First-principles data

## Ca3Zr3Sn2C2 (P-4m2, tetragonal)
DFT-PBE results
density of states N(E) averaged over approximately E_F ± 0.2 eV: 0.527 states/eV per atom

## Sn2GeSi (Pmm2), +1.5% biaxial strain in the (001) plane
DFT-PBEsol results
strain-induced change in total energy: 3.187 meV atom⁻¹
average in-plane stress (tensile positive): 1.293 GPa

## K2TaSbO6 (P4/mmm, tetragonal)
PET-MAD-S 1.6 (machine-learned potential) results
remark: without LO-TO splitting
top zone-centre optical mode: 812 cm-1

## BiMn2VO7 (Cm, monoclinic)
DFT-PBE results
a-axis length: 7.353 Å
unit-cell edge length b: 7.123 Å
unit-cell edge length c: 5.404 Å
theoretical density: 5.780 g/cc
average distance from each atom to its closest neighbor: 1.860 Å
lattice angle β of the conventional cell: 102.1 deg

## Sr2MoWO8 (I-4)
DFT-PBE results
theoretical minimum direct band gap: 3.916 eV

## Ba3Ti2SnO9 (Cmm2)
LAK results
remark: doubtful
effective mass of electrons: 1.19 m₀

## willemite-II Si3N4 (I-43d, cubic), +1% uniaxial deformation along [001]
PBE0@PBE results
theoretical minimum direct band gap: 6.359 eV
lab value: unstrained Si3N4 (Fd-3m): band gap = 5.05 eV

## Mn2AuIn (P4/mmm, tetragonal), under biaxial strain of +2% in the (110) plane
DFT-PBE results
strain component in the direction normal to (110): -1.123 %

## CuBiBr2I2 (P2/m)
PET-OMAD-S+D3(BJ) (machine-learned potential) results
lowest optical-branch frequency at the BZ center (negative for an imaginary mode): -58.70 cm-1

## In3P2Sb (Imm2, orthorhombic)
DFT-PBEsol results
Hill-averaged shear modulus G_H: 27.59 GPa
modulus of elasticity (Hill average): 71.25 GPa
VRH Poisson's ratio: 0.291
Vickers hardness (empirical model): 4.166 GPa
aggregate compressional wave velocity V_P: 4.249 km/s
speed of sound (shear waves, polycrystal): 2.305 km/s

## BaSrHf2O6 (P4/mmm, tetragonal)
PBE0@PBE results
theoretical band gap: 6.15 eV

## AlSb (F-43m, cubic), under biaxial strain of +2.4% in the (111) plane
GW (G0W0 from PBE) results
theoretical minimum direct band gap: 1.751 eV
lab value: unstrained AlSb (F-43m): smallest direct gap = 2.2 eV